r2SCAN0 predicts that wurtzite aluminum nitride (P63mc) has a calculated E_gap of 6.89 eV. Experiment gives AlN (P63mc) a band gap of 6.2 eV (wurtzite, 300 K, direct).
PBE+D3 gives Ba5In4Te4S7 (Imm2) a V/N of 31.2 Å3/atom. When it is measured, the volume is 31.43 Å³/atom (293 K, diffraction).
an optimally tuned hybrid with spin-orbit coupling predicts that CsCuZrS3 (Cmcm) (at the r2SCAN geometry) has a calculated E_gap of 1.85 eV. In the lab, CsCuZrS3 (Cmcm) shows a band gap of 1.42 eV (diffuse reflectance).
BLYP gives CaBi2 (Cmcm) an E_form of -0.50 eV/atom.